formula & space group & case & method & remark & result & expt. \\
\hline
BAlP$_{2}$ & P$\bar{4}$m2, no. 115 & - & LDA & - & hole mass (harmonic mean over directions) 0.316 m_e & - \\
AlBN2 & P-4m2 & +2% biaxial strain in the (110) plane & optB88-vdW & - & hole mass (harmonic mean over directions) 0.703 m_e; energy relative to the unstrained cell 8.887 meV/atom; mean in-plane stress, positive in tension 8.640 GPa & - \\
NaLi7Se4 & P-43m & - & PBEsol & - & hole mass (harmonic mean over directions) 0.615 m_e; shear modulus (Hill average) 22.27 GPa; Young's modulus (Hill average) 54.84 GPa; highest zone-centre vibration of the computed cell 434.6 cm⁻¹; energy of mixing from Li2Se and Na2Se in the Fm-3m structure 23.63 meV/atom; Poisson's ratio (Hill average) 0.231 & - \\
AlN & - & - & PBE+D3(BJ) & - & hole mass (harmonic mean over directions) 0.666 m_e & - \\
TiSi2C3 & I-4m2 & - & GLLB-SC & - & hole mass (harmonic mean over directions) 0.754 m_e & - \\
CdTe & - & +3% uniaxial strain along [001], other dimensions held & r2SCAN & - & hole mass (harmonic mean over directions) 0.198 m_e; energy relative to the unstrained cell 4.979 meV/atom; uniaxial stress, positive in tension 1.499 GPa & unstrained CdTe (F-43m): hole mass 0.72 mₑ (of the heavy hole) \\
cubic BaF$_{2}$ & Fm$\bar{3}$m, no. 225 & - & PBEsol & doubtful & hole mass (harmonic mean over directions) 3.578 m_e & - \\
GaP & - & on the lattice of AlP & PBE & - & hole mass (harmonic mean over directions) 0.193 m_e & unstrained GaP (cubic, F-43m): hole mass 0.6 m_e \\
cubic HgF$_{2}$ & - & - & PBEsol & - & hole mass (harmonic mean over directions) 2.461 m_e & - \\
MgO & - & - & r²SCAN+D4 & - & hole mass (harmonic mean over directions) 0.896 m_e & - \\
rhombohedral perovskite KNbO$_{3}$ & - & at 6 GPa & optB88-vdW & doubtful & hole mass (harmonic mean over directions) 1.495 m_e & - \\
zinc blende BP & - & at 5 GPa & PBE+D3 & - & hole mass (harmonic mean over directions) 0.286 m_e & - \\
half-Heusler TiCoSb & F$\bar{4}$3m, no. 216 & +2.4% biaxial strain in the (001) plane & GLLB-SC & - & hole mass (harmonic mean over directions) 0.708 m_e & unstrained TiCoSb (half-Heusler C1b, F-43m): hole mass 1.9 m_e (single crystal, heavy holes, ARPES) \\
AlSb & F-43m & - & LAK & - & hole mass (harmonic mean over directions) 0.193 m_e & hole mass 0.4 m_e (zincblende, 300 K) \\
smithsonite (ZnCO$_{3}$) & - & - & PW91 & - & hole mass (harmonic mean over directions) 1.695 m_e & - \\
ordered Cd$_{0.5}$Zn$_{0.5}$S & P$\bar{4}$m2, no. 115 & at 1 GPa & r2SCAN & - & hole mass (harmonic mean over directions) 0.373 m_e & - \\
3R-CuInO$_{2}$ & - & - & LDA & doubtful & hole mass (harmonic mean over directions) 3.090 m_e & - \\
LiYTe$_{2}$ & R$\bar{3}$m, no. 166 & - & PBEsol & - & hole mass (harmonic mean over directions) 0.456 m_e; shear modulus (Hill average) 22.17 GPa; Young's modulus (Hill average) 55.27 GPa; elastic constant C11 73.98 GPa; elastic constant C12 20.64 GPa & - \\
cubic double perovskite Ba$_{2}$MgWO$_{6}$ & - & - & vdW-DF2 & doubtful & hole mass (harmonic mean over directions) 1.611 m_e & - \\
Mg$_{2}$HgSSe$_{2}$ & I$\bar{4}$m2, no. 119 & - & PBEsol+D3 & - & hole mass (harmonic mean over directions) 0.365 m_e & - \\
alpha-NaFeO2-type KBiS$_{2}$ & - & on the lattice of TlBiS2 & LDA & doubtful & hole mass (harmonic mean over directions) 1.683 m_e & - \\
matlockite-type BaFBr & P4/nmm, no. 129 & - & PBE & - & hole mass (harmonic mean over directions) 1.193 m_e & - \\
defect chalcopyrite CdAl$_{2}$Se$_{4}$ & I$\bar{4}$, no. 82 & - & PBEsol & doubtful & hole mass (harmonic mean over directions) 0.393 m_e & - \\
NaCl & - & - & PBEsol & - & hole mass (harmonic mean over directions) 1.252 m_e & - \\
tetragonal GeS$_{2}$ & I$\bar{4}$2d, no. 122 & - & PBE & doubtful & hole mass (harmonic mean over directions) 1.344 m_e & - \\
rock-salt CaSe & Fm-3m & +2.25% uniaxial strain along [001] & PBE & - & hole mass (harmonic mean over directions) 0.406 m_e; energy relative to the unstrained cell 3.762 meV/atom; uniaxial stress, positive in tension 1.920 GPa & - \\
TiSiC2 & P3m1 & +2.25% uniaxial strain along [11-20], other dimensions held & LDA & doubtful: the k-points may have missed a band edge, or a crossing of bands & hole mass (harmonic mean over directions) 0.406 m_e & - \\
cubic BAs & F-43m & - & PBE+D3 & - & hole mass (harmonic mean over directions) 0.232 m_e & - \\
rock-salt BaO & Fm-3m & - & LDA & - & hole mass (harmonic mean over directions) 0.931 m_e & - \\
In$_{2}$AlN$_{3}$ & P$\bar{3}$m1, no. 164 & - & GLLB-SC & doubtful & hole mass (harmonic mean over directions) 0.698 m_e & - \\
TiNiSi & F-43m & +1.2% uniaxial strain along [001] & TASK & - & hole mass (harmonic mean over directions) 0.898 m_e & - \\
rock salt BaS & Fm$\bar{3}$m, no. 225 & +0.5% biaxial strain in the (001) plane & PBE+D3 & - & hole mass (harmonic mean over directions) 0.557 m_e; energy relative to the unstrained cell 0.545 meV/atom; mean in-plane stress, positive in tension 0.511 GPa & - \\